Computed values

Formula, Symmetry, System, Functional, Remark, Result, experiment
Mg6Bi2AsN, Fm-3m, -, r2SCAN+SOC, "The undoped crystal's own electrons and holes change the coefficient by 10 μV/K or more up to 10¹⁸ per cm³ at 600 K and up to 10¹⁹ at 900 K, and the second set's often at heavier doping and lower temperature too. Those values, of which some even have their sign reversed, hang on the gap, and on giving electrons and holes the same relaxation time. r2SCAN usually makes a gap too narrow. HSE06 gives these bands a gap of 0.39 eV", number density of carriers of each sign without doping at 300 K 1.9e+15 cm⁻³; number density of carriers of each sign without doping at 600 K 1.8e+17 cm⁻³; number density of carriers of each sign without doping at 900 K 1.6e+18 cm⁻³, -
β-gallium(III) nitride, -, -, r²SCAN, -, pressure coefficient of the highest-frequency mode 4.2 cm-1/GPa; mode gamma of the highest-energy phonon 1.50; minimum mode Grüneisen parameter for frequencies at or above 50 cm-1 1.5; B 197 GPa, GaN (P63mc): bulk modulus 202.4 GPa (experimental value quoted from Tsuchiya et al.)
chalcopyrite copper indium sulfide, -, -, r²SCAN, -, pressure coefficient of the highest-frequency mode 6.8 cm-1/GPa; mode gamma of the highest-energy phonon 1.57; minimum mode Grüneisen parameter for frequencies at or above 50 cm-1 -0.7; B 74 GPa, bulk modulus 71.1 GPa (chalcopyrite)
ZrTi2Ni9, R-3m, -, HSE06+SOC, -, 300 K thermoelectric power (TEP) without doping -5 uV/K; 600 K thermoelectric power (TEP) without doping 3 uV/K; 900 K thermoelectric power (TEP) without doping 16 uV/K, -
SrZnSnSe4, Ama2, -, r2SCAN and r2SCAN+rVV10, -, ε∞ 6.13; lattice contribution to the static dielectric constant 4.13; optical index n 2.48; birefringence Δn 0.317; sub-bandgap reflectance 0.180; αel 29.5 Å³ per formula unit, -
Cs3ZnBr5, I4/mcm, -, r2SCAN+rVV10, -, vibrational free energy at 50 K 13 meV per atom; vibrational free energy at 100 K 2 meV per atom; vibrational free energy at 200 K -35 meV per atom; vibrational free energy at 298 K -84 meV per atom; vibrational free energy at 600 K -280 meV per atom; vibrational free energy at 1000 K -598 meV per atom, -
defect chalcopyrite zinc aluminum selenide, -, -, r²SCAN, -, cell volume per atom 24 Å3/atom, volume 23.58 Å³/atom (diffraction)
InAl3Te4, P6_3mc, -, r2SCAN and r2SCAN+rVV10, signs depend on the cell's orientation, ionic contribution to the electro-optic coefficient r33 -0.56 pm/V; ionic contribution to the electro-optic coefficient r13 -0.14 pm/V; ionic contribution to the electro-optic coefficient r51 0.03 pm/V, -
silver sulphide (Ag2S), P2_12_12_1, -, r2SCAN+SOC, "The undoped crystal's own electrons and holes change the coefficient by 10 μV/K or more up to 10²⁰ per cm³ at 300 K, up to 10²⁰ at 600 K and up to 10²⁰ at 900 K, and the second set's often at heavier doping and lower temperature too. Those values, of which some even have their sign reversed, hang on the overlap, and on giving electrons and holes the same relaxation time. r2SCAN can close a real gap. HSE06 gives these bands a gap of 0.11 eV", undoped electrical conductivity over relaxation time at 300 K 1.9 ×10¹⁸ per Ω m s; undoped electrical conductivity over relaxation time at 600 K 4.2 ×10¹⁸ per Ω m s; undoped electrical conductivity over relaxation time at 900 K 7.1 ×10¹⁸ per Ω m s, -
Mo2Te3Se, P3m1, holes, r2SCAN+SOC, "The undoped crystal's own electrons and holes change the coefficient by 10 μV/K or more up to 10¹⁸ per cm³ at 600 K and up to 10¹⁹ at 900 K, and the second set's often at heavier doping and lower temperature too. Those values, of which some even have their sign reversed, hang on the gap, and on giving electrons and holes the same relaxation time. r2SCAN usually makes a gap too narrow. HSE06 gives these bands a gap of 0.94 eV", Seebeck coefficient at 300 K and a carrier concentration of 1e+18 cm⁻³ 570 uV/K; Seebeck coefficient at 300 K and a carrier concentration of 1e+19 cm⁻³ 373 uV/K; Seebeck coefficient at 300 K and a carrier concentration of 1e+20 cm⁻³ 183 uV/K; Seebeck coefficient at 300 K and a carrier concentration of 1e+21 cm⁻³ 39 uV/K, -
SrCaTeSe, R3m, -, r2SCAN+rVV10, -, isochoric specific heat capacity (298 K) 0.289 kJ/(kg K), -
Y3Ag3SnS8, R-3m, -, HSE06+SOC, -, 600 K thermoelectric power (TEP) without doping -122 uV/K; 900 K thermoelectric power (TEP) without doping -85 uV/K, -